DFT results

When Li₃Zn₂OsO₆ (C2/m) is calculated with r²SCAN, the maximum on-site magnetic moment is 1.40 μB, the magnetization is 0.00 T and the energy of the lowest non-ferromagnetic order relative to the ferromagnetic state is -48 meV per magnetic atom.

When iron(II) chromate (FeCrO₄) (P2/c) is calculated with r²SCAN+U, the formation enthalpy is -1.6 eV/atom.

When lithium yttrium bromide (Li₃YBr₆) (C2) is calculated with HSE, the theoretical band gap Eg is 5.3 eV.

We ran GGA-PBE on VCr₂Si₆ (I4/mmm) and found that its G is 156 GPa and its E is 366 GPa.

When ThRu3B2 (P6/mmm) (no spin) is calculated with r²SCAN, the ρ_calc is 11.41 g cm⁻³, the cohesive energy per atom is 6.75 eV/atom and the N(EF) is 0.64 per eV per atom.

When FeVO₄·H₂O (P1̄) is calculated with GGA-PBE, the ρ_calc is 3.16 g cm⁻³, the energy relative to competing phases is 11 meV atom⁻¹ and the cohesive energy per atom is 4.97 eV/atom. In experiments on it, the density is 3.28 g/cm³ (schubnelite).

We ran r²SCAN on NaCaPuF₆ (P3) and found that its theoretical min. direct gap is 0.97 eV.

We ran rev-vdW-DF2 on silicon tetrafluoride (SiF₄) (I4̄2m) and found that its cell volume per atom is 15 A^3/atom. Measurements on SiF4 (I-43m) find a volume of 15.83 Å³/atom (diffraction).

When SnNb₃S₆ (P6₃22) is calculated with GGA-PBE, the G is 41 GPa and the E is 100 GPa.

We ran r²SCAN on Ba₂LaSb₄ (R3̄m) and found that its formation enthalpy is -1.1 eV/atom.

We ran r²SCAN on NaNi₄P₃ (P4/mmm) and found that its G is 68 GPa and its E is 177 GPa.

When LiNiAsO₄ (Cmcm) is calculated with r²SCAN+U, the theoretical band gap Eg is 3.5 eV.

We ran r²SCAN on Ba₂Mn₃As₄ (Imm2) and found that its cell volume per atom is 24 A^3/atom.

We ran r²SCAN on AgHgSBr (P2/m) and found that its cell volume per atom is 26 A^3/atom. Experimentally, AgHgSBr (Pmma) has a volume of 26.49 Å³/atom (diffraction).

When RbLu₂TaO₆ (P2₁) is calculated with GGA-PBEsol, the ρ_calc is 8.98 g cm⁻³.

We ran GGA-PBE on DyNiGa (Pnma) (remark: 4f moments left out) and found that its net magnetization is 0.0 μB/atom.